Q: What does r2SCAN+SOC give for TaZrSeTe$_{3}$ (P3m1) (ε$_{biax}$ = +0.5% in the (0001) plane)?
A: The mean density of states in a window of roughly ±0.2 eV centred on E$_{F}$ is 0.487 states/eV per atom.

Q: What does BEEF-vdW give for Ta$_{4}$TiHf (F$\bar{4}$3m)?
A: The mean density of states in a window of roughly ±0.2 eV centred on E$_{F}$ is 2.446 states/eV per atom.

Q: What does WC give for Zr2CN (Pnnm)?
A: The mean density of states in a window of roughly ±0.2 eV centred on E$_{F}$ is 0.377 states/eV per atom.

Task: estimate the optB86b-vdW result for Pt$_{3}$ZrMg$_{2}$ (P4/mmm) (lattice parameters set to Mg$_{2}$TaPt$_{3}$ values).
Answer: mean density of states in a window of roughly ±0.2 eV centred on E$_{F}$ 0.392 states/eV per atom

Task: estimate the DFT-PBEsol result for CuPd$_{2}$Zr (I4/mmm).
Answer: mean density of states in a window of roughly ±0.2 eV centred on E$_{F}$ 0.384 states/eV per atom, mean Fermi velocity ⟨v$_{F}$⟩ 5.223 10⁵ m/s, G$_{H}$ 68.29 GPa, VRH Young's modulus 181.8 GPa, elastic stiffness c11 229.3 GPa and elastic stiffness c12 161.2 GPa

Task: estimate the TM result for Sc3Pd2Ga3Si (P-62m) (on the lattice of Sc3Pd2Al3Si) (remark: doubtful).
Answer: mean density of states in a window of roughly ±0.2 eV centred on E$_{F}$ 0.354 states/eV per atom

Task: estimate the vdW-DF-cx result for In2N (R-3m).
Answer: mean density of states in a window of roughly ±0.2 eV centred on E$_{F}$ 0.263 states/eV per atom

Q: What does DFT (r2SCAN) give for PtCo$_{3}$N (Pm$\bar{3}$m)?
A: The mean density of states in a window of roughly ±0.2 eV centred on E$_{F}$ is 0.772 states/eV per atom, the spin polarization P close to the Fermi level is -80.55 % and the max. atomic spin moment m$_{s}$ is 1.758 μB.

Task: estimate the DFT-PBEsol result for Al$_{2}$InAu$_{3}$ (P4/mmm).
Answer: mean density of states in a window of roughly ±0.2 eV centred on E$_{F}$ 0.387 states/eV per atom, Drude plasma energy ħω_p averaged over directions 8.283 eV, bare in-plane plasma frequency ω$_{p}$,ab 8.026 eV, c-axis Drude plasma frequency 8.775 eV, product of resistivity and electron mean free path, averaged over directions 8.318 10⁻¹⁶ Ω m² and ab-plane ρ × λ 8.804 10⁻¹⁶ Ω m²

Task: estimate the DFT (LDA) result for Zn$_{3}$Zr$_{4}$Hf (P4/mmm).
Answer: mean density of states in a window of roughly ±0.2 eV centred on E$_{F}$ 0.752 states/eV per atom

Q: What does MS-B86bl give for Al$_{3}$Mo$_{2}$ (P4/m)?
A: The mean density of states in a window of roughly ±0.2 eV centred on E$_{F}$ is 0.610 states/eV per atom.

Q: What does r2SCAN+SOC give for Ba2N2Cl (C2/c)?
A: The mean density of states in a window of roughly ±0.2 eV centred on E$_{F}$ is 0.434 states/eV per atom.

Task: estimate the WC result for Al$_{2}$VZr (P4/mmm) (lattice parameters set to TiVAl$_{2}$ values).
Answer: mean density of states in a window of roughly ±0.2 eV centred on E$_{F}$ 0.611 states/eV per atom and mean Fermi velocity ⟨v$_{F}$⟩ 4.059 10⁵ m/s

Q: What does MS-B86bl give for Si$_{4}$C$_{3}$Ge (Pmm2) (ε$_{biax}$ = -1% in the (001) plane)?
A: The mean density of states in a window of roughly ±0.2 eV centred on E$_{F}$ is 0.100 states/eV per atom and the average of the two in-plane principal stresses (tension taken as positive) is -3.232 GPa.

Task: estimate the optB86b-vdW result for Hf4Al2CN (P-3m1).
Answer: mean density of states in a window of roughly ±0.2 eV centred on E$_{F}$ 0.368 states/eV per atom

Task: estimate the DFT (r2SCAN) result for Nb2Pd (P4/nmm).
Answer: mean density of states in a window of roughly ±0.2 eV centred on E$_{F}$ 0.791 states/eV per atom

Task: estimate the hybrid DFT (HSE06) result for Al$_{4}$PtCuIr$_{2}$ (C222).
Answer: mean density of states in a window of roughly ±0.2 eV centred on E$_{F}$ 0.244 states/eV per atom

Task: estimate the DFT (LDA) result for Ta3WSi2 (Fmm2).
Answer: mean density of states in a window of roughly ±0.2 eV centred on E$_{F}$ 0.746 states/eV per atom

In experiments on unstrained Ta (Im-3m), the plasma energy is 6.2 eV and the plasma energy is 7.2 eV (295 K, Drude fit).
Task: estimate the r2SCAN+SOC result for α-Ta (under uniaxial strain of +2.4% in the [111] direction, other dimensions fixed).
Answer: mean density of states in a window of roughly ±0.2 eV centred on E$_{F}$ 1.361 states/eV per atom, mean Fermi velocity ⟨v$_{F}$⟩ 5.675 10⁵ m/s, Drude plasma energy ħω_p averaged over directions 8.427 eV, bare in-plane plasma frequency ω$_{p}$,ab 8.434 eV, c-axis Drude plasma frequency 8.414 eV and product of resistivity and electron mean free path, averaged over directions 4.482 10⁻¹⁶ Ω m²

Task: estimate the r2SCAN+SOC result for Nb$_{2}$CuSb$_{3}$ (P$\bar{4}$m2) (uniaxially strained by -1.5% along [001]).
Answer: mean density of states in a window of roughly ±0.2 eV centred on E$_{F}$ 0.519 states/eV per atom, strain energy per atom 2.591 meV atom⁻¹ and σ$_{uniaxial}$ (tensile > 0) -2.936 GPa

Task: estimate the TASK result for TiGeS₂Se₂ (C2/m) (on the lattice of SiGeS2Se2).
Answer: mean density of states in a window of roughly ±0.2 eV centred on E$_{F}$ 0.179 states/eV per atom

Q: What does hybrid DFT (HSE06) give for Na$_{3}$O$_{4}$F (I4/mmm)?
A: The mean density of states in a window of roughly ±0.2 eV centred on E$_{F}$ is 0.534 states/eV per atom.

Task: estimate the DFT (LDA) result for Al$_{2}$CuCo$_{3}$ (P4mm) (ε$_{biax}$ = +1.5% in the (001) plane).
Answer: mean density of states in a window of roughly ±0.2 eV centred on E$_{F}$ 0.766 states/eV per atom, spin polarization P close to the Fermi level -33.68 % and max. atomic spin moment m$_{s}$ 1.252 μB

Task: estimate the WC result for RbSrMg4 (F-43m) (on the lattice of BaSrMg4) (remark: doubtful).
Answer: mean density of states in a window of roughly ±0.2 eV centred on E$_{F}$ 0.792 states/eV per atom

Q: What does LDA (VWN) give for Ca4GaSb (P4/mmm)?
A: The mean density of states in a window of roughly ±0.2 eV centred on E$_{F}$ is 0.420 states/eV per atom.

Task: estimate the DFT-PBEsol result for In2AgZn (P4mm).
Answer: mean density of states in a window of roughly ±0.2 eV centred on E$_{F}$ 0.364 states/eV per atom, Drude plasma energy ħω_p averaged over directions 8.959 eV, bare in-plane plasma frequency ω$_{p}$,ab 9.443 eV, c-axis Drude plasma frequency 7.901 eV, product of resistivity and electron mean free path, averaged over directions 8.518 10⁻¹⁶ Ω m² and ab-plane ρ × λ 7.766 10⁻¹⁶ Ω m²

Task: estimate the DFT-PBEsol result for MoVTi$_{2}$C$_{4}$ (R3m).
Answer: mean density of states in a window of roughly ±0.2 eV centred on E$_{F}$ 0.449 states/eV per atom, G$_{H}$ 202.3 GPa, VRH Young's modulus 497.1 GPa, elastic stiffness c11 570.4 GPa, elastic stiffness c12 152.5 GPa and elastic stiffness c13 192.2 GPa

Task: estimate the WC+SOC result for MgScAuPt (P4mm).
Answer: mean density of states in a window of roughly ±0.2 eV centred on E$_{F}$ 0.449 states/eV per atom and mean Fermi velocity ⟨v$_{F}$⟩ 6.588 10⁵ m/s

Q: What does DFT (r2SCAN) give for SnZr$_{3}$ (Pm$\bar{3}$m)?
A: The mean density of states in a window of roughly ±0.2 eV centred on E$_{F}$ is 1.069 states/eV per atom, the mean Fermi velocity ⟨v$_{F}$⟩ is 3.109 10⁵ m/s, the Drude plasma energy ħω_p averaged over directions is 4.080 eV and the product of resistivity and electron mean free path, averaged over directions is 12.28 10⁻¹⁶ Ω m².

Task: estimate the DFT (LDA) result for Tl$_{2}$GaZr (I4/mmm).
Answer: mean density of states in a window of roughly ±0.2 eV centred on E$_{F}$ 0.324 states/eV per atom and mean Fermi velocity ⟨v$_{F}$⟩ 7.061 10⁵ m/s

Q: What does hybrid DFT (HSE06) give for Bi$_{2}$SnPd (Cmmm) (lattice parameters set to PdSnSb$_{2}$ values)?
A: The mean density of states in a window of roughly ±0.2 eV centred on E$_{F}$ is 0.462 states/eV per atom.

Task: estimate the DFT (LDA) result for Zr$_{2}$Se (P6$_{3}$/mmc) (under biaxial strain of +1.5% in the (11$\bar{2}$0) plane, other dimensions fixed).
Answer: mean density of states in a window of roughly ±0.2 eV centred on E$_{F}$ 0.548 states/eV per atom, strain energy per atom 8.550 meV atom⁻¹ and average of the two in-plane principal stresses (tension taken as positive) 4.267 GPa